First-principles data

* ZnSiO3 (space group Cm), uniaxially strained by +2% along [001]: DFT (PBEsol) volume 10 Å³/atom; vs measured: unstrained ZnSiO3 (C2/c): volume = 11.05 Å³/atom (diffraction)
* cubic SrTiO3 (space group Pm-3m): DFT (PBE) shear modulus (Hill average) 108.5 GPa, Young's modulus (Hill average) 268.5 GPa, elastic constant C11 314.4 GPa, elastic constant C12 98.28 GPa, elastic constant C44 108.8 GPa; vs measured: shear modulus = 116.8 GPa, Young's modulus = 267 GPa, C11 = 322 GPa (cubic perovskite, resonant ultrasound spectroscopy), C12 = 102.7 GPa (single crystal, 300 K), C44 = 127 GPa (cubic)
* ordered SnS1.5Se0.5 (space group Cm), ordered, space group Cm, 38% unlike pairs: PBE+D3(BJ) lattice constant a 24.31 Å, lattice constant b 3.707 Å, lattice constant c 6.409 Å, density 4.911 g/cm³, mean distance to the nearest neighbour 2.604 Å, β of the conventional cell 105.0 °
* GdScO3 (space group Pnma): DFT (PBEsol) longest distance from Gd to its first shell of neighbours 2.853 Å
* NaCl-type WN: SevenNet-0 (machine-learned potential) volume 10 Å³/atom; vs measured: WN (P-6m2): volume = 10.23 Å³/atom (diffraction)
* Pb2ZrGeO6 (space group I4mm), ordered, space group Amm2, 100% unlike pairs: PBE+D3(BJ) volume 13 Å³/atom
* VNb2TaO8 (space group P2/m), uniaxially strained by -1% along [100]: BLYP (remark: doubtful) net moment 0.2 μB/atom
* CaCeZr2O7 (space group Imma): DFT (PBE) longest distance from Ce to its first shell of neighbours 2.567 Å
* ScGe2SbTe5 (space group P3m1): rev-vdW-DF2 lattice constant a 4.215 Å, lattice constant c 17.05 Å, density 6.014 g/cm³, mean distance to the nearest neighbour 2.929 Å, shortest distance from Sb to its first shell of neighbours 2.973 Å, longest distance from Sb to its first shell of neighbours 3.269 Å
* Y2InN3 (space group P-3m1): GW (G0W0@PBEsol) calculated band gap 2.0 eV
* VTaO4 (space group I4_1md), (001) in-plane biaxial strain of -2%: PET-OMat-S (machine-learned potential) energy relative to the unstrained cell 10.68 meV/atom, mean in-plane stress, positive in tension -7.512 GPa
* Ti2NbAl9 (space group C2/m): SCAN (remark: doubtful: it includes the strain energy of another functional's geometry) energy of formation -0.4 eV/atom